| crystal | symmetry | case | experimental value | theory | remark | highest Γ-point phonon frequency [cm-1] |
|---|---|---|---|---|---|---|
| trigonal ordered ZnS0.5Se0.5 | P3m1, #156 | - | - | PBE | without LO-TO splitting | 285 |
| InSbTe3 | - | sheet | - | PBEsol | without LO-TO splitting | 171 |
| rhombohedral AlFeO3 | R32, #155 | at 2 gigapascals | - | rigid-ion Morse (force field) | without LO-TO splitting | 899 |
| InSb-I | - | uniaxially strained by +2% along [001], zero transverse strain | unstrained InSb (F-43m): highest zone-centre phonon 179.5 cm⁻¹ (300 K, THz-TDS and far-FTIR reflectivity) | PET-OMat-S (machine-learned potential) | without LO-TO splitting | 158 |
| cubic Au8Ca3 | Im-3m, #229 | - | - | MACE-MPA-0 (machine-learned potential) | without LO-TO splitting | 160 |
| rhombohedral ordered Mg0.5Zn0.5O | R-3m, #166 | -4.5% biaxial strain parallel to (0001), zero out-of-plane strain | - | PBEsol | without LO-TO splitting | 602 |
| monoclinic ordered Sn0.5Ge0.5O2 | P2_1/c, #14 | -1.6% (001) biaxial strain | - | rigid-ion Morse (force field) | without LO-TO splitting | 893 |
| rhombohedral HfFe2CaO6 | R32, #155 | - | - | PET-OMat-S (machine-learned potential) | without LO-TO splitting | 679 |